When AlB2-type ZrB₂ (P6/mmm) is calculated with B3LYP, the a-axis lattice constant is 3.170 Å and the unit cell dimension c is 3.581 Å. In experiments on it, a = 3.159 Å (polycrystal, 87.2% dense, X-ray diffraction).

We ran LAK on the cesium silver fluoride Cs₂AgF₄ (Cmce) and found that its a-axis lattice constant is 14.363 Å, its unit-cell parameter b is 6.453 Å and its unit cell dimension c is 6.441 Å.

When rock-salt MgS (Fm-3m) is calculated with DFT-PBEsol, the a-axis lattice constant is 5.185 Å. In experiments on it, a = 5.19 Å (cF8).

When thiospinel Cr₂ZnS₄ is calculated with rVV10, the a-axis lattice constant is 10.061 Å. Experimentally, Cr2ZnS4 (Fd-3m) has a = 9.94 Å (H1_1 (spinel type), diffraction).

When green phase CuYb₂BaO₅ is calculated with hybrid DFT (HSE06), the a-axis lattice constant is 12.036 Å, the unit-cell parameter b is 5.601 Å and the unit cell dimension c is 7.087 Å. As measured, it has a = 12.065, b = 5.615, c = 7.057 Å (diffraction, on the paper's own axes).

We ran HSE06+D3 on the calcium aluminum oxide Ca₁₂Al₁₄O₃₃ (I4̄) and found that its a-axis lattice constant is 11.911 Å and its unit cell dimension c is 11.819 Å.

When BiRbGeS₄ (P2₁/c) is calculated with revPBE+D3, the a-axis lattice constant is 6.491 Å, the unit-cell parameter b is 6.699 Å, the unit cell dimension c is 18.028 Å and the unit-cell angle β is 109.29 deg.

When the copper niobium oxide CuNb₃O₈ (P2₁/c) is calculated with r2SCANh, the a-axis lattice constant is 7.525 Å, the unit-cell parameter b is 5.037 Å, the unit cell dimension c is 15.331 Å and the unit-cell angle β is 107.26 deg. In the lab, it shows a = 7.536 Å (powder X-ray diffraction, on the paper's own axes).

When Ni₂TmB₂C (I4/mmm) is calculated with optB88-vdW, the a-axis lattice constant is 3.495 Å and the unit cell dimension c is 10.496 Å. Experimentally, Ni2TmB2C (I4/mmm) has a = 3.49, c = 10.628 Å (5 K, 11B-enriched, neutron powder diffraction).

We ran r2SCAN+D4 on tetragonal CsO₂ (I4/mmm) and found that its a-axis lattice constant is 4.389 Å and its unit cell dimension c is 7.399 Å. In experiments on it, a = 6.293 Å (tetragonal).

When BaV₂O₈Se (Pnma) is calculated with hybrid DFT (HSE06), the a-axis lattice constant is 14.195 Å, the unit-cell parameter b is 5.347 Å and the unit cell dimension c is 9.151 Å. Experimentally, it has a = 13.929, b = 5.379, c = 8.985 Å (296 K, diffraction, on the paper's own axes).

We ran HSEsol on GdAs (Fm-3m) and found that its a-axis lattice constant is 5.831 Å. Experimentally, GdAs (Fm-3m) has a = 5.854 Å.

When Ti2Ga (P63/mmc) is calculated with MS2, the a-axis lattice constant is 4.493 Å and the unit cell dimension c is 5.438 Å. In the lab, it shows a = 4.51, c = 5.5 Å (Ni2In type, approximate composition, X-ray diffraction).

When LaSbS2Br2 (P21/c) is calculated with DFT-PBE, the a-axis lattice constant is 8.768 Å, the unit-cell parameter b is 9.382 Å, the unit cell dimension c is 18.554 Å and the unit-cell angle β is 103.31 deg.

We ran SCAN on SrMn2As2 (P-3m1) and found that its a-axis lattice constant is 4.264 Å and its unit cell dimension c is 7.225 Å. As measured, it has a = 4.29, c = 7.24 Å (trigonal, corrugated honeycomb Mn layers, single crystal, 5 K, single-crystal neutron diffraction).

When skutterudite RhSb₃ is calculated with BEEF-vdW, the a-axis lattice constant is 9.449 Å. Experiment gives it a = 9.232 Å (skutterudite, 298 K).